1. CuGaAlO4 [P4122]: r²SCAN E_above_hull 30 meV/atom, cohesive energy 5.22 eV per atom, crystal density 5.45 g cm⁻³
2. RbNpF6 [R-3]: r²SCAN magnetic moment per atom 0.25 μB/atom
3. HfTiPd [I4mm]: r²SCAN average volume per atom 17.6 Å3/atom
4. rock-salt gadolinium monosulfide: r²SCAN logarithmic volume derivative of the magnetic moment 0.05, incompressibility K 94.2 GPa [observed: bulk modulus 120 GPa]
5. Sc2LaS4 [Cmcm]: r²SCAN C11 158 GPa, C12 61.4 GPa, C13 50.8 GPa, C22 125 GPa, C23 59.2 GPa, C33 135 GPa
6. Bi2CaS4 [R-3m]: r2SCAN shifted to the HSE06 gap + SOC ordinary refractive index at 589 nm 3.91, c-axis refractive index at 589 nm 3.41
7. AlPt4Pd4 [I4/mmm]: r²SCAN mean net atomic charge of Pd from Bader analysis -0.16 e, mean net atomic charge of Pt from Bader analysis -0.35 e, mean net atomic charge of Al from Bader analysis 2.06 e
8. Sn3Ru2La3 [C2/m]: r²SCAN N(EF) including spin-orbit coupling 0.60 per eV per atom
9. NbCa2Na3S6 [C2/m]: r²SCAN E_above_hull 29 meV/atom, cohesive energy 4.30 eV per atom, crystal density 2.78 g cm⁻³
10. Li2CuN [Pnma]: r2SCAN + SOC bandgap (r2SCAN, SOC included) 0.17 eV
11. Eu2TeI2 [P-3m1]: r2SCAN+rVV10 site-resolved magnetic moment (Eu) 6.91 μ_B, site-resolved magnetic moment (Te) -0.07 μ_B, site-resolved magnetic moment (I) -0.04 μ_B
12. Ga4ZnCo5 [P4/mmm]: r²SCAN Co 3d electron count per atom (filled states) 8.0, Co 3d-band center vs. EF (occupied states) -1.85 eV, Zn 3d electron count per atom (filled states) 9.9, Zn 3d-band center vs. EF (occupied states) -7.24 eV, Ga 4s electron count per atom (filled states) 1.1, Ga 4s-band center vs. EF (occupied states) -7.78 eV